DFT-PBEsol run on monoclinic Ta4V4Ga3Ge (P2/m) finished: D(E) averaged from about 0.4 eV below to about 0.4 eV above E_F = 0.732 states/eV per atom, polycrystalline shear modulus in the Voigt-Reuss-Hill approximation = 108.2 GPa, Hill Young's modulus E_H = 274.6 GPa, largest normal-mode wavenumber at the simulation cell's Brillouin-zone center = 413.5 1/cm, mixing enthalpy with respect to Imma TaVGa and Imma TaVGe = -8.698 meV per atom, Voigt-Reuss-Hill Poisson ratio ν_VRH = 0.269
r2SCAN+SOC run on Pt7Al (Fm-3m), Ga substituting for Al, 1 in 4 finished: substitution energy = 0.96 eV
DFT-r2SCAN run on orthorhombic VMoMn2Co12 (Imm2) (remark: doubtful) finished: a-axis length = 5.012 Å, unit-cell edge length b = 8.325 Å, lattice constant c = 8.716 Å, mean separation ⟨d⟩ between vanadium and its 12 closest neighbors = 2.519 Å, mean separation ⟨d⟩ between molybdenum and its 12 closest neighbors = 2.551 Å
DFT-r2SCAN run on orthorhombic Ti3Sn finished: V/N = 17.8 Å³ per atom
PBEsol+SOC run on PuPt2 (Fd-3m), neutral Pu vacancy, 24-atom cell finished: D(E) averaged from about 0.4 eV below to about 0.4 eV above E_F = 1.915 states/eV per atom, M_tot per cell = 32.21 μ_B, largest atomic spin magnetic moment = 4.640 μ_B, largest single-atom μ_orb (magnitude) = 2.889 μ_B
DFT-PBEsol run on monoclinic LaY5C3Se3 (Cm) finished: D(E) averaged from about 0.4 eV below to about 0.4 eV above E_F = 0.227 states/eV per atom, polycrystalline shear modulus in the Voigt-Reuss-Hill approximation = 64.56 GPa, Hill Young's modulus E_H = 159.3 GPa, largest normal-mode wavenumber at the simulation cell's Brillouin-zone center = 436.6 1/cm, mixing enthalpy with respect to R-3m Y2CSe and R-3m La2CSe = 17.05 meV per atom, Voigt-Reuss-Hill Poisson ratio ν_VRH = 0.234
DFT (LDA) run on trigonal Nb2CSe2 (P-3m1) (remark: doubtful: it includes the strain energy of another functional's geometry) finished: ΔH_f = -0.86 eV atom⁻¹
PET-OMat-S (machine-learned potential) run on orthorhombic MoCoNi2Si5 (Imm2) finished: ΔH_f = -0.30 eV atom⁻¹
MS-PBEl run on tetragonal SrLaGe4 (I-4m2), neutral strontium-on-lanthanum antisite, 30-atom cell finished: D(E) averaged from about 0.4 eV below to about 0.4 eV above E_F = 0.332 states/eV per atom
DFT-r2SCAN run on orthorhombic ordered Si0.5Ge0.125Sn0.375 (Pmm2), neutral germanium vacancy, 32-atom cell finished: average nearest-neighbor outward relaxation at the defect site = -0.195 Å, largest displacement of a host atom = 0.471 Å
HISS run on orthorhombic YInZnS3 (Cmcm), cadmium replacing zinc, 1 in 6 finished: computed largest spacing between adjacent energy levels near the Fermi level = 2.785 eV, computed energy gap between occupied and unoccupied states = 2.785 eV
DFT-PBEsol run on cubic HfRhCoGa (F-43m) finished: minimum optical phonon frequency ω_min at the Γ point (imaginary modes negative) = 177.6 1/cm
DFT (LDA) run on monoclinic Sc3Zn7Ga2 (C2/m), (100) surface, 12.7 Å film finished: work function Φ = 3.54 eV
DFT (LDA) run on Ta3WMn2 (P4/mmm) finished: D(E) averaged from about 0.2 eV below to about 0.2 eV above E_F = 0.624 states/eV per atom
DFT-r2SCAN run on ErAuSn (P63mc) finished: V/N = 23.3 Å³ per atom [measured: ErAuSn (F-43m): volume = 24.02 Å³/atom (diffraction)]
vdW-DF2 run on BeCd2ZnS4 (R3m), (11-20) surface, 7.7 Å film finished: E_vac − E_CBM = 4.48 eV
DFT-r2SCAN run on orthorhombic Pt5Cu2Ga (Pbam), silver replacing copper, 1 in 8 finished: substitution energy = 0.71 eV
DFT-HSE06 run on CdHgZnS3 (P21) finished: computed largest spacing between adjacent energy levels near the Fermi level = 1.851 eV, computed energy gap between occupied and unoccupied states = 1.851 eV
DFT-HSE06 run on orthorhombic SrCo2Ga3 (Cmcm), iron replacing cobalt, 1 in 8 (remark: doubtful: it includes the strain energy of another functional's geometry) finished: substitution energy = -5.27 eV
rMS-RPBEl run on trigonal Hf2SnS3Se3 (P3m1), aluminum replacing tin, 1 in 4 (remark: doubtful: it includes the strain energy of another functional's geometry) finished: substitution energy = -0.39 eV
r2SCAN+rVV10+SOC run on BaIr2As2 (I4/mmm), (100) surface, 6.1 Å film finished: D(E) averaged from about 0.2 eV below to about 0.2 eV above E_F = 0.529 states/eV per atom
DFT-PBEsol run on cubic YLuF6 (Fm-3m), neutral yttrium self-interstitial, 32-atom cell, from the pure elements finished: E_form = 3.00 eV
DD-r2SCANH run on tetragonal BeZnS2 (I-42d), neutral zinc vacancy, 32-atom cell finished: computed largest spacing between adjacent energy levels near the Fermi level = 2.693 eV, computed energy gap between occupied and unoccupied states = 0.942 eV, M_tot per cell = 2 μ_B, largest atomic spin magnetic moment = 0.317 μ_B
vdW-DF2 run on trigonal Hf2ZrSnSe8 (P3m1) finished: computed largest spacing between adjacent energy levels near the Fermi level = 0.453 eV, computed energy gap between occupied and unoccupied states = 0.453 eV
r2SCAN+rVV10 run on monoclinic Mo3S3SeTe2 (Cm), atomically thin sheet, 1 layer (remark: doubtful) finished: IP = 5.08 eV
DFT-r2SCAN run on monoclinic MnOF2 (P21/c), (010) surface, 4.9 Å film finished: net magnetic moment μ = 1.00 Bohr magnetons per atom
vdW-DF-cx run on orthorhombic Ca3InGa (Cmcm), (001) surface, 7.9 Å film finished: work function Φ = 2.57 eV
DFT (LDA) run on w-BN (P63mc), F substituting for N, 1 in 36 finished: computed largest spacing between adjacent energy levels near the Fermi level = 2.955 eV, computed energy gap between occupied and unoccupied states = 1.407 eV [measured: undoped BN (hexagonal, P63/mmc): band gap = 6.0 eV]
PET-OMat-S (machine-learned potential) run on hexagonal Ti2Cu3Al (P63/mmc), neutral titanium vacancy, 36-atom cell, from the pure elements finished: E_form = 2.03 eV
HISS run on hexagonal RuCoNi2 (P-6m2), (11-20) surface, 5.1 Å film (remark: doubtful: the run may have ended in a false, metastable or unconverged electronic or spin state) finished: work function Φ = 4.28 eV
HISS run on monoclinic SrAuBiSe3 (P21/m) finished: computed E_gap = 0.00 eV
MACE-MPA-0 (machine-learned potential) run on tetragonal ordered Sc0.2In0.8N (I4/m) finished: compression modulus = 173 GPa